{"compound": "LaEuO3", "space_group": "P3m1", "method": "MACE-MPA-0 (machine-learned potential)", "volume per atom [Å³/atom]": 15.9}
{"compound": "MnFe2", "space_group": "Fmmm", "system": "biaxial ε_∥ = -1.6%, (010) plane", "method": "GGA-PBE", "volume per atom [Å³/atom]": 11.0}
{"compound": "MgCd3S2Se2", "space_group": "Amm2", "system": "+1.2% biaxial strain in the (010) plane", "method": "SevenNet-0 (machine-learned potential)", "volume per atom [Å³/atom]": 27.6}
{"compound": "SnPtS2Se2", "space_group": "P3m1", "system": "+2.4% uniaxial strain along [1-100]", "method": "r2SCAN+D3(BJ)", "volume per atom [Å³/atom]": 22.7}
{"compound": "tetragonal tungsten disilicide", "space_group": "I4/mmm", "system": "uniaxial strain ε = -2% along [100]", "method": "rev-vdW-DF2", "volume per atom [Å³/atom]": 13.5, "experimental value": "unstrained WSi2 (I4/mmm): volume = 13.48 Å³/atom (diffraction)"}
{"compound": "Ge2Si", "space_group": "I-4m2", "method": "GGA-PBEsol", "volume per atom [Å³/atom]": 21.9}
{"compound": "Nb2S3Se", "space_group": "P3m1", "method": "rev-vdW-DF2", "volume per atom [Å³/atom]": 20.1}
{"compound": "InGa5P5Sb", "space_group": "P3m1", "method": "GFN1-xTB (tight binding)", "volume per atom [Å³/atom]": 23.8}